crystal & space group & system & theory & result & lab value \\
\hline
Ba2AsBr & R-3m & - & r²SCAN & elastic constant C33 36.16 GPa; elastic constant C44 17.27 GPa; Poisson's ratio (Hill average) 0.257; longitudinal speed of sound in a polycrystal 3.249 km/s; transverse speed of sound in a polycrystal 1.859 km/s; elastic Debye temperature 181.4 K & - \\
rubidium beryllium antimonide (RbBeSb) & P6$_{3}$/mmc & - & HSE06 & elastic constant C33 50.95 GPa; elastic constant C44 14.16 GPa; Poisson's ratio (Hill average) 0.205; longitudinal speed of sound in a polycrystal 3.981 km/s; transverse speed of sound in a polycrystal 2.425 km/s; elastic Debye temperature 257.3 K & - \\
Ba$_{4}$AsTe$_{2}$Br & I4/mmm & using the Ba$_{4}$SbTe$_{2}$Br cell parameters & r²SCAN & elastic constant C33 48.39 GPa; elastic constant C44 12.00 GPa; Poisson's ratio (Hill average) 0.234; longitudinal speed of sound in a polycrystal 3.146 km/s; transverse speed of sound in a polycrystal 1.853 km/s; elastic Debye temperature 174.1 K & - \\
zirconium iron antimonide (Zr$_{6}$FeSb$_{2}$) & P$\bar{6}$2m & - & r²SCAN & elastic constant C33 188.9 GPa; elastic constant C44 77.05 GPa; Poisson's ratio (Hill average) 0.271; longitudinal speed of sound in a polycrystal 5.314 km/s; transverse speed of sound in a polycrystal 2.978 km/s; elastic Debye temperature 356.2 K & - \\
intermetallic IrRu$_{8}$ & I4/mmm & - & PBEsol & elastic constant C33 550.7 GPa; elastic constant C44 281.7 GPa; Poisson's ratio (Hill average) 0.239; longitudinal speed of sound in a polycrystal 6.839 km/s; transverse speed of sound in a polycrystal 4.006 km/s; elastic Debye temperature 556.2 K & - \\
titanium molybdenum carbide (Ti$_{3}$MoC$_{4}$) & R$\bar{3}$m & - & r²SCAN & elastic constant C33 543.5 GPa; elastic constant C44 210.9 GPa; Poisson's ratio (Hill average) 0.207; longitudinal speed of sound in a polycrystal 9.789 km/s; transverse speed of sound in a polycrystal 5.949 km/s; elastic Debye temperature 903.6 K & - \\
ordered Ba$_{0.5}$Sr$_{0.5}$Cl$_{2}$ & P4/mmm & - & HSE06 & elastic constant C33 61.84 GPa; elastic constant C44 8.91 GPa; Poisson's ratio (Hill average) 0.326; longitudinal speed of sound in a polycrystal 3.901 km/s; transverse speed of sound in a polycrystal 1.982 km/s; elastic Debye temperature 210.9 K & - \\
SrAgSb & P-6m2 & - & PBEsol & elastic constant C33 57.58 GPa; elastic constant C44 24.13 GPa; Poisson's ratio (Hill average) 0.251; longitudinal speed of sound in a polycrystal 3.766 km/s; transverse speed of sound in a polycrystal 2.170 km/s; elastic Debye temperature 236.7 K & SrAgSb (P63/mmc): longitudinal speed of sound = 3.803 km/s (polycrystal, 295 K, ultrasonic pulse), transverse speed of sound = 2.236 km/s (polycrystal, 295 K, ultrasonic pulse), Debye temperature = 243 K (polycrystal, from elastic constants, from room-temperature ultrasonic sound velocities) \\
sodium scandium telluride (NaScTe$_{2}$) & P6$_{3}$/mmc & - & PBEsol & elastic constant C33 58.53 GPa; elastic constant C44 10.72 GPa; Poisson's ratio (Hill average) 0.296; longitudinal speed of sound in a polycrystal 3.498 km/s; transverse speed of sound in a polycrystal 1.882 km/s; elastic Debye temperature 204.8 K & - \\
LuAsO$_{3}$ & R3m & - & r²SCAN & elastic constant C33 75.85 GPa; elastic constant C44 21.65 GPa; Poisson's ratio (Hill average) 0.360; longitudinal speed of sound in a polycrystal 4.412 km/s; transverse speed of sound in a polycrystal 2.064 km/s; elastic Debye temperature 272.0 K & - \\
Zr$_{2}$V$_{2}$C$_{3}$N & R$\bar{3}$m & using the Ti$_{2}$V$_{2}$C$_{3}$N cell parameters & PBEsol & elastic constant C33 675.6 GPa; elastic constant C44 329.7 GPa; Poisson's ratio (Hill average) 0.287; longitudinal speed of sound in a polycrystal 10.17 km/s; transverse speed of sound in a polycrystal 5.555 km/s; elastic Debye temperature 882.2 K & - \\
francium potassium silver antimonide (FrK$_{2}$Ag$_{3}$Sb$_{2}$) & R$\bar{3}$m & using the FrRb$_{2}$Ag$_{3}$Sb$_{2}$ cell parameters & PBEsol & elastic constant C33 27.24 GPa; elastic constant C44 13.33 GPa; Poisson's ratio (Hill average) 0.248; longitudinal speed of sound in a polycrystal 2.315 km/s; transverse speed of sound in a polycrystal 1.340 km/s; elastic Debye temperature 137.3 K & - \\
Ta$_{2}$Sn$_{2}$S$_{7}$Se & P3m1 & - & rVV10 & elastic constant C33 42.26 GPa; elastic constant C44 11.24 GPa; Poisson's ratio (Hill average) 0.256 & - \\
TiPt$_{2}$S$_{2}$Se$_{4}$ & P3m1 & pressurized to 0.5 GPa & rVV10 & elastic constant C33 45.79 GPa; elastic constant C44 20.24 GPa; Poisson's ratio (Hill average) 0.270 & - \\
AuLi4 & I4/m & - & PBEsol & elastic constant C33 46.44 GPa; elastic constant C44 19.76 GPa; Poisson's ratio (Hill average) 0.316; longitudinal speed of sound in a polycrystal 3.171 km/s; transverse speed of sound in a polycrystal 1.646 km/s; elastic Debye temperature 219.2 K & - \\
intermetallic Sr$_{2}$NiCu & P6$_{3}$/mmc & - & PBEsol & elastic constant C33 33.37 GPa; elastic constant C44 5.02 GPa; Poisson's ratio (Hill average) 0.317; longitudinal speed of sound in a polycrystal 3.098 km/s; transverse speed of sound in a polycrystal 1.604 km/s; elastic Debye temperature 174.3 K & - \\
intermetallic Ti$_{4}$MoIr$_{3}$ & I4/mmm & using the Hf$_{4}$MoIr$_{3}$ cell parameters & PBEsol & elastic constant C33 239.8 GPa; elastic constant C44 51.00 GPa; Poisson's ratio (Hill average) 0.298; longitudinal speed of sound in a polycrystal 4.142 km/s; transverse speed of sound in a polycrystal 2.221 km/s; elastic Debye temperature 286.8 K & - \\
Hf2OsAl3 & P63/mmc & - & optPBE-vdW & elastic constant C33 289.7 GPa; elastic constant C44 109.9 GPa; Poisson's ratio (Hill average) 0.252; longitudinal speed of sound in a polycrystal 5.201 km/s; transverse speed of sound in a polycrystal 2.995 km/s; elastic Debye temperature 385.4 K & - \\
Ta6FeP2 & P-62m & - & r²SCAN & elastic constant C33 342.4 GPa; elastic constant C44 105.8 GPa; Poisson's ratio (Hill average) 0.307; longitudinal speed of sound in a polycrystal 5.113 km/s; transverse speed of sound in a polycrystal 2.696 km/s; elastic Debye temperature 359.2 K & - \\
LaGaB2O6 & R-3 & on the lattice of YGaB2O6 & PBEsol & elastic constant C33 205.2 GPa; elastic constant C44 54.01 GPa; Poisson's ratio (Hill average) 0.384; longitudinal speed of sound in a polycrystal 7.264 km/s; transverse speed of sound in a polycrystal 3.153 km/s; elastic Debye temperature 490.6 K & - \\
niobium sulfide (NbS$_{2}$) & P6$_{3}$/mmc & relaxed from P63/mmc & rVV10 & elastic constant C33 57.05 GPa; elastic constant C44 15.48 GPa; Poisson's ratio (Hill average) 0.243 & - \\
Ca$_{3}$SbBrCl$_{2}$ & P4/mmm & - & BLYP & elastic constant C33 70.64 GPa; elastic constant C44 15.58 GPa; Poisson's ratio (Hill average) 0.233; longitudinal speed of sound in a polycrystal 4.452 km/s; transverse speed of sound in a polycrystal 2.626 km/s; elastic Debye temperature 270.5 K & - \\
Ta$_{2}$TiGe$_{3}$C$_{6}$ & P3m1 & - & PBEsol & elastic constant C33 336.9 GPa; elastic constant C44 47.14 GPa; Poisson's ratio (Hill average) 0.313; longitudinal speed of sound in a polycrystal 6.185 km/s; transverse speed of sound in a polycrystal 3.224 km/s; elastic Debye temperature 459.1 K & - \\
intermetallic LiSc$_{4}$Co$_{2}$ & R$\bar{3}$m & using the LiSc$_{4}$Ir$_{2}$ cell parameters & PBEsol & elastic constant C33 68.31 GPa; elastic constant C44 33.84 GPa; Poisson's ratio (Hill average) 0.399; longitudinal speed of sound in a polycrystal 4.499 km/s; transverse speed of sound in a polycrystal 1.843 km/s; elastic Debye temperature 234.4 K & - \\
SiSb & R3m & - & LDA & elastic constant C33 27.76 GPa; elastic constant C44 15.79 GPa; Poisson's ratio (Hill average) 0.222 & - \\
intermetallic PtCu$_{2}$Al$_{3}$ & P$\bar{3}$m1 & - & r²SCAN & elastic constant C33 305.7 GPa; elastic constant C44 48.83 GPa; Poisson's ratio (Hill average) 0.362; longitudinal speed of sound in a polycrystal 5.181 km/s; transverse speed of sound in a polycrystal 2.408 km/s; elastic Debye temperature 339.8 K & - \\
tantalum gold carbide (Ta$_{2}$Au$_{2}$C) & R$\bar{3}$m & - & r²SCAN & elastic constant C33 314.2 GPa; elastic constant C44 77.44 GPa; Poisson's ratio (Hill average) 0.355; longitudinal speed of sound in a polycrystal 4.173 km/s; transverse speed of sound in a polycrystal 1.977 km/s; elastic Debye temperature 266.3 K & - \\
potassium lanthanum chloride (KLaCl$_{4}$) & P4/mmm & - & PBEsol & elastic constant C33 40.78 GPa; elastic constant C44 9.43 GPa; Poisson's ratio (Hill average) 0.295; longitudinal speed of sound in a polycrystal 3.985 km/s; transverse speed of sound in a polycrystal 2.149 km/s; elastic Debye temperature 234.8 K & - \\
intermetallic Ti$_{2}$Co$_{2}$Ag & P4/mbm & using the Hf$_{2}$Co$_{2}$Ag cell parameters & PBEsol & elastic constant C33 88.35 GPa; elastic constant C44 40.57 GPa; Poisson's ratio (Hill average) 0.308; longitudinal speed of sound in a polycrystal 4.189 km/s; transverse speed of sound in a polycrystal 2.208 km/s; elastic Debye temperature 294.9 K & - \\
potassium iridium oxide (KIrO$_{2}$) & P$\bar{3}$m1 & - & Hartree-Fock+SOC & elastic constant C33 255.3 GPa; elastic constant C44 26.54 GPa; Poisson's ratio (Hill average) 0.295; longitudinal speed of sound in a polycrystal 5.151 km/s; transverse speed of sound in a polycrystal 2.776 km/s; elastic Debye temperature 386.1 K & - \\
zirconium telluride (Zr$_{2}$Te) & P6$_{3}$/mmc & - & HSE06 & elastic constant C33 227.9 GPa; elastic constant C44 79.03 GPa; Poisson's ratio (Hill average) 0.256; longitudinal speed of sound in a polycrystal 5.047 km/s; transverse speed of sound in a polycrystal 2.892 km/s; elastic Debye temperature 331.1 K & - \\
scandium titanium phosphide (Sc$_{8}$TiP$_{6}$) & R$\bar{3}$ & pressurized to 1.5 GPa & PBEsol & elastic constant C33 81.16 GPa; elastic constant C44 69.08 GPa; Poisson's ratio (Hill average) 0.261; longitudinal speed of sound in a polycrystal 6.334 km/s; transverse speed of sound in a polycrystal 3.600 km/s; elastic Debye temperature 446.7 K & - \\